DFT results

CuGeBi (#216) was studied in optB88-vdW, where its lowest zone-center optical phonon frequency (negative if imaginary) equals 66.17 1/cm.
BaZnO2 (#152) (-3.6% axial strain along [0001] at fixed cross-section) was studied in DFT (r2SCAN), where its ⟨d_NN⟩ equals 2.086 Å, its minimum distance from Zn to its nearest neighbors equals 1.904 Å and its maximum first-shell Zn–neighbour separation r_max equals 2.003 Å.
coloradoite (HgTe) ((001) plane strained biaxially by +1.2%) was studied in PET-MAD-S 1.6+D3(BJ) (machine-learned potential), where its lowest zone-center optical phonon frequency (negative if imaginary) equals 102.4 1/cm, its orientation-averaged phonon thermal conductivity at room temperature equals 1.442 W m-1 K-1, its in-plane (⊥ c) lattice thermal conductivity at room temperature equals 1.481 W m-1 K-1, its κ_L,c(300 K) equals 1.366 W m-1 K-1 and its directionally averaged lattice thermal conductivity at room temperature without isotope scattering equals 1.447 W m-1 K-1. In experiments on unstrained HgTe (F-43m), the thermal conductivity is 0.02 W/(cm K), or 2 W/(m K). In experiments on unstrained HgTe (sphalerite, F-43m), the thermal conductivity is 2 W/(m K) (300 K).
MgGa (Cmcm) was studied in DFT-PBEsol, where its ρ_calc equals 4.133 g/cm3, its ⟨d_NN⟩ equals 2.736 Å, its lattice parameter along the a axis equals 3.300 Å, its lattice parameter b equals 10.55 Å, its unit-cell edge length c equals 4.338 Å and its mean Ga-site bond distance (CN = 11) equals 2.927 Å.
WMo2Cr (P4/mmm) was studied in DFT (LDA), where its average volume per atom equals 14.1 A^3/atom.
ordered Cd0.25Zn0.75Se0.25Te0.25S0.5 (#25) was studied in DFT (LDA), where its formation energy equals -0.65 eV/atom.
CsRbNa2S2 (P4mm) was studied in PET-MAD-S 1.6 (machine-learned potential), where its lowest zone-center optical phonon frequency (negative if imaginary) equals 60.02 1/cm, its orientation-averaged phonon thermal conductivity at room temperature equals 1.393 W m-1 K-1, its in-plane (⊥ c) lattice thermal conductivity at room temperature equals 1.605 W m-1 K-1, its κ_L,c(300 K) equals 0.968 W m-1 K-1 and its directionally averaged lattice thermal conductivity at room temperature without isotope scattering equals 1.395 W m-1 K-1.
Within DFT (LDA), ZrAl3-type Pd3In (ε_[001] = +1%, uniaxial) is found to have a DOS within ~0.2 eV of E_F of 0.429 states/eV per atom.
Within PET-OMat-S (machine-learned potential), SrCa2Al (#123) is found to have a modulus of rigidity (Hill average) of 13.34 GPa, a modulus of elasticity (Hill average) of 32.93 GPa, an elastic stiffness coefficient c11 of 38.10 GPa, an elastic stiffness coefficient c12 of 8.37 GPa, an elastic stiffness coefficient c13 of 15.87 GPa and an elastic stiffness coefficient c33 of 29.76 GPa.
Within DFT (r2SCAN), LiScSeTe (P3m1) is found to have a conduction-band effective mass of 1.06 m_e.
Within PET-OMat-S (machine-learned potential), LaCuAuGe2 (#119) (remark: without LO-TO splitting) is found to have a highest Γ-point phonon frequency of 230 1/cm.
MgHg2ZnTe4 (Pmm2) was studied in GW (G0W0 from r²SCAN), where its calculated VBM–CBM gap equals 1.20 eV.
Within SevenNet-l3i5 (machine-learned potential), WRu3Si4 (#146) is found to have a lowest zone-center optical phonon frequency (negative if imaginary) of 104.5 1/cm.
Within DFT (LDA), ordered ZnS0.25Se0.5Te0.25 (#121) is found to have a bulk modulus K of 70 GPa.
Zr4CN2 (#139) was studied in DFT-PBEsol, where its phonon resistivity ρ_ph perpendicular to c at room temperature equals 33.72 micro-ohm cm, its phonon-induced electrical resistivity in the c direction at room temperature equals 32.84 micro-ohm cm, its λ_e-ph equals 0.575 and its conduction-electron mean free path at room temperature equals 3.814 nm.
Within SevenNet-0 (machine-learned potential), SrLu2S2H4 (#139) is found to have a bulk modulus K of 85 GPa.
Within DFT (r2SCAN), CsAuO2 (Cmcm) is found to have an average volume per atom of 24.7 A^3/atom.
RuPt (I41/amd) was studied in DFT-PBEsol, where its DOS within ~0.2 eV of E_F equals 1.021 states/eV per atom, its average Fermi velocity equals 4.698 10⁵ m/s, its direction-averaged Drude plasma frequency equals 6.908 eV, its in-plane Drude plasma frequency equals 7.597 eV, its free-carrier plasma energy in the c direction equals 5.264 eV and its ρ_0λ averaged over transport directions equals 5.745 10⁻¹⁶ Ω m².
Within DFT-PBEsol, CdV2Te4 (#12) (fixed MgV2Te4 cell) is found to have a lowest zone-center optical phonon frequency (negative if imaginary) of 56.93 1/cm.
ordered AlP0.6As0.2Sb0.2 (#160) was studied in r²SCAN+SOC, where its average volume per atom equals 22.6 A^3/atom.
Within DFT-PBEsol, ScMoN3 (#40) (remark: doubtful) is found to have an average electronic part of the relative permittivity of 10.17 and an orientationally averaged refractive index in the long-wavelength limit of 3.189.
SrMgPt2Al (#119) was studied in optPBE-vdW, where its lowest zone-center optical phonon frequency (negative if imaginary) equals 87.55 1/cm.
2H-WSe2 was studied in vdW-DF-cx, where its calculated smallest valence-to-conduction band gap at the same k-point equals 1.518 eV. Experimentally, it has a smallest direct gap of 1.62 eV (300 K, piezoreflectance).
Within DFT (LDA), ordered In0.25Al0.75As (#215) (ε_[001] = +0.8%, uniaxial) is found to have a calculated VBM–CBM gap of 1.11 eV.
ordered Al0.6Ga0.4Sb0.4As0.6 (#8) ((001) plane strained biaxially by -1%) was studied in hybrid DFT (HSE06), where its calculated VBM–CBM gap equals 1.54 eV.
CaBa4Se3S2 (Cm) was studied in DFT (LDA), where its calculated VBM–CBM gap equals 1.90 eV.
Within rVV10, SnPtMo2S8 (#187) is found to have an average volume per atom of 20.1 A^3/atom.
TaV2Ge6 (C222) was studied in DFT-PBEsol (remark: without LO-TO splitting), where its highest Γ-point phonon frequency equals 281 1/cm.
Within DFT-PBEsol, AlSbO4 (#13) is found to have a formation energy of -2.15 eV/atom.
MnAu2Ga (#225) (fixed MnCu2Ga cell) was studied in DFT-PBEsol, where its lowest zone-center optical phonon frequency (negative if imaginary) equals 155.4 1/cm.
Within DFT (LDA), ScCl2Br (#12) is found to have a formation energy of -2.28 eV/atom.
GaNbO4 (#216) was studied in DFT (r2SCAN) (remark: doubtful), where its conduction-band effective mass equals 0.83 m_e.